Simulation summary

tetragonal Pd₂AuCu₃ (P4/mmm) | BEEF-vdW | atomic volume 14.5 Å³/atom
Zr2Ir3Cd2 (R-3m), -2.4% uniaxial strain along [1-100] | PET-OMat-S (machine-learned potential) | strain energy Es 4.991 meV per atom | axial stress under uniaxial loading (tensile positive) -3.504 GPa
Cd3SSe2 (Immm) | HSE06 (remark: doubtful: it includes the strain energy of another functional's geometry) | enthalpy of formation -0.62 eV/atom
t-LaNbO₄, ε_[001] = +1.5%, uniaxial | r2SCAN+SOC | theoretical bandgap 4.67 eV [experimental value: unstrained LaNbO4 (monoclinic fergusonite, C2/c): band gap 4.35 eV (powder, UV-vis diffuse reflectance)]